According to PBE, a free-standing 2D crystal of iron diiodide has an a of 4.029 Å, a mean nearest-neighbour distance of 2.830 Å, a separation of the outermost nuclei along the surface normal of 3.224 Å, a smallest first-neighbour distance of iodine of 2.830 Å and a longest I–X distance (X = first-shell neighbor) of 2.830 Å.
According to PBEsol, tetragonal Sr2TiNbO6 (space group No. 87) (biaxial ε∥ = +1.5%, (001) plane) has an a of 5.663 Å, a cell length c of 7.872 Å, a crystallographic density Dx of 5.420 g/cm^3, a mean nearest-neighbour distance of 2.127 Å, a smallest first-neighbour distance of titanium of 1.953 Å and a longest Ti–X distance (X = first-shell neighbor) of 1.998 Å.
According to PBEsol, InGa2As3 (space group Imm2) (at 0.5 GPa) has an a of 4.087 Å, a unit-cell edge length b of 12.26 Å, a cell length c of 5.791 Å, a crystallographic density Dx of 5.481 g/cm^3, a mean nearest-neighbour distance of 2.470 Å and a smallest first-neighbour distance of gallium of 2.443 Å.
According to PBE, orthorhombic Sn2SSe (space group No. 25) has an a of 4.194 Å, a unit-cell edge length b of 5.961 Å, a cell length c of 4.291 Å, a crystallographic density Dx of 5.394 g/cm^3, a mean nearest-neighbour distance of 2.854 Å and a smallest first-neighbour distance of tin of 2.777 Å.
According to PBE, cubic La4RhNi6Sb6 (space group No. 229) has an a of 8.885 Å.
At the PBE level, cubic sodium wolframate (space group No. 227) shows an a of 9.251 Å, a crystallographic density Dx of 4.930 g/cm^3 and a mean nearest-neighbour distance of 1.980 Å. In experiments on it, a = 9.13 Å (spinel, 298 K).
At the PBEsol level, Tl2VCS (space group P-6m2) shows an a of 3.466 Å, a cell length c of 9.315 Å, a crystallographic density Dx of 8.634 g/cm^3 and a mean nearest-neighbour distance of 2.451 Å.
According to PBEsol, tetragonal Sn2ZrTiO6 (space group No. 123) has an a of 4.040 Å, a cell length c of 7.992 Å, a crystallographic density Dx of 6.016 g/cm^3, a mean nearest-neighbour distance of 2.129 Å, a smallest first-neighbour distance of titanium of 1.894 Å and a longest Ti–X distance (X = first-shell neighbor) of 2.020 Å.
According to PBE, rhombohedral LaNi12C6 (space group No. 166) has an a of 9.386 Å and a cell length c of 7.477 Å.
At the rev-vdW-DF2 level, rhombohedral GeBi2Se4 (space group No. 166) (remark: doubtful) shows an a of 3.936 Å and a cell length c of 40.18 Å.
At the r2SCAN level, hexagonal CsVI3 (space group No. 194) (spin polarization neglected) shows an a of 8.063 Å, a cell length c of 6.804 Å, a crystallographic density Dx of 4.895 g/cm^3 and a mean nearest-neighbour distance of 3.029 Å. In the lab, CsVI3 (BaNiO3 type, P63/mmc) shows a = 8.124, c = 6.774 Å (293 K, neutron powder diffraction).
According to PBE+U, Ba3MgCrO6 (space group C2/c) has an a of 9.390 Å, a unit-cell edge length b of 10.22 Å, a cell length c of 7.072 Å and a β angle of the conventional unit cell of 96.00 deg.
At the PBE+U level, rhombohedral Gd14Sn3As12 (space group No. 146) shows an a of 12.64 Å and a cell length c of 15.95 Å.
According to PBE, rhombohedral InBP2 (space group No. 160) (biaxial ε∥ = +1.5%, (10-10) plane) has an a of 3.671 Å, a cell length c of 38.30 Å, a crystallographic density Dx of 4.129 g/cm^3, a mean nearest-neighbour distance of 2.180 Å, a smallest first-neighbour distance of indium of 2.461 Å and a longest In–X distance (X = first-shell neighbor) of 2.593 Å.
At the PBE+U level, monoclinic sodium iron double tungstate (space group No. 13) shows an a of 10.02 Å, a unit-cell edge length b of 5.819 Å, a cell length c of 5.084 Å and a β angle of the conventional unit cell of 91.00 deg. Experiment gives NaFeW2O8 (P2/c) a = 9.88, b = 5.72, c = 4.94 Å (on the paper's own axes).
At the PBEsol level, orthorhombic Co3Ni3Cd2N2 (space group No. 47) shows an a of 3.731 Å, a unit-cell edge length b of 3.790 Å, a cell length c of 7.700 Å, a crystallographic density Dx of 9.236 g/cm^3, a mean nearest-neighbour distance of 2.042 Å and a smallest first-neighbour distance of nitrogen of 1.865 Å.
At the r2SCAN+D3(BJ) level, monoclinic TaNbMo2S8 (space group No. 6) (uniaxially strained by -3.6% along [010]) shows an a of 5.707 Å, a unit-cell edge length b of 3.141 Å, a cell length c of 12.26 Å, a crystallographic density Dx of 5.530 g/cm^3, a mean nearest-neighbour distance of 2.409 Å and a smallest first-neighbour distance of tantalum of 2.419 Å.
At the PBE+U level, tetragonal SrMn2B2O6 (space group No. 121) shows an a of 9.381 Å and a cell length c of 6.993 Å.
According to PBEsol, Na3Cu5O4 (space group Cm) (-2.4% biaxial strain in the (001) plane) has an a of 5.590 Å, a unit-cell edge length b of 5.897 Å, a cell length c of 9.806 Å, a crystallographic density Dx of 4.650 g/cm^3, a mean nearest-neighbour distance of 1.934 Å and a smallest first-neighbour distance of oxygen of 1.779 Å.
According to LDA, paraelectric LiNbO3 (space group R-3c) has an a of 5.130 Å, a cell length c of 13.56 Å, a crystallographic density Dx of 4.767 g/cm^3, a mean nearest-neighbour distance of 1.936 Å, a smallest first-neighbour distance of oxygen of 1.928 Å and a longest O–X distance (X = first-shell neighbor) of 1.968 Å. Experimentally, it has a = 5.138, c = 13.499 Å (diffraction). Experimentally, LiNbO3 (trigonal, R3c) has a density of 4.64 g/cm³ (X-ray density).
At the PBEsol level, orthorhombic Hf2ZrTiO8 (space group No. 25) (pressurized to 4.5 GPa) shows an a of 3.507 Å, a unit-cell edge length b of 7.016 Å, a cell length c of 5.091 Å, a crystallographic density Dx of 8.273 g/cm^3 and a mean nearest-neighbour distance of 2.003 Å.
At the LDA level, tetragonal GaAlP2 (space group No. 115) shows an a of 3.834 Å, a cell length c of 5.419 Å, a crystallographic density Dx of 3.307 g/cm^3 and a mean nearest-neighbour distance of 2.346 Å.
At the PBE+U level, trigonal LiVW2O9 (space group No. 164) shows an a of 5.417 Å and a cell length c of 6.594 Å.
According to PBEsol, PdAuSn8 (space group C222) has an a of 6.502 Å, a unit-cell edge length b of 11.58 Å, a cell length c of 6.432 Å, a crystallographic density Dx of 8.594 g/cm^3, a mean nearest-neighbour distance of 2.796 Å and a smallest first-neighbour distance of tin of 2.788 Å.
At the PBE level, tetragonal copper cadmium germanium selenide (space group No. 121) shows an a of 5.835 Å, a cell length c of 11.24 Å, a crystallographic density Dx of 5.451 g/cm^3 and a mean nearest-neighbour distance of 2.467 Å. Measurements on it find a = 5.749, c = 11.056 Å (stannite, 300 K) and a density of 5.45 g/cm³ (α, stannite type).
According to PBEsol, tetragonal KNaNiF4 (space group No. 107) has an a of 3.961 Å, a cell length c of 12.34 Å, a crystallographic density Dx of 3.374 g/cm^3 and a mean nearest-neighbour distance of 2.105 Å.
At the PBE+D3(BJ) level, trigonal Mo2Se3Te (space group No. 156) (biaxial ε∥ = +1.2%, (0001) plane) shows an a of 3.371 Å, a cell length c of 12.90 Å, a crystallographic density Dx of 7.278 g/cm^3, a mean nearest-neighbour distance of 2.570 Å, a smallest first-neighbour distance of tellurium of 2.708 Å and a longest Te–X distance (X = first-shell neighbor) of 2.708 Å.
At the PBEsol level, YSc2Al3N6 (space group C2/m) (+2% biaxial strain in the (001) plane) shows an a of 5.391 Å, a unit-cell edge length b of 9.619 Å, a cell length c of 5.218 Å, a crystallographic density Dx of 4.411 g/cm^3, a mean nearest-neighbour distance of 2.059 Å and a smallest first-neighbour distance of yttrium of 2.302 Å.
According to PBEsol, Ba4ScSbTa2O12 (space group P4/mmm) (-1% uniaxial strain along [110]) has an a of 5.814 Å, a cell length c of 8.393 Å, a crystallographic density Dx of 7.433 g/cm^3, a mean nearest-neighbour distance of 2.174 Å, a smallest first-neighbour distance of scandium of 1.990 Å and a longest Sc–X distance (X = first-shell neighbor) of 2.233 Å.
At the PBE+D3(BJ) level, hexagonal NbWO4 (space group No. 187) shows an a of 2.891 Å, a cell length c of 9.858 Å, a crystallographic density Dx of 7.927 g/cm^3, a mean nearest-neighbour distance of 2.058 Å, a smallest first-neighbour distance of tungsten of 2.062 Å and a longest W–X distance (X = first-shell neighbor) of 2.062 Å.
According to PBE, MnFe4Pt2Ni3 (space group Pm) has an a of 6.356 Å, a unit-cell edge length b of 2.666 Å, a cell length c of 7.719 Å, a crystallographic density Dx of 11.09 g/cm^3, a mean nearest-neighbour distance of 2.526 Å and a β angle of the conventional unit cell of 104.8 deg.
At the PBE level, InGaPSb (space group P3m1) shows an a of 4.273 Å, a cell length c of 7.168 Å, a crystallographic density Dx of 4.941 g/cm^3, a mean nearest-neighbour distance of 2.594 Å, a smallest first-neighbour distance of antimony of 2.701 Å and a longest Sb–X distance (X = first-shell neighbor) of 2.766 Å.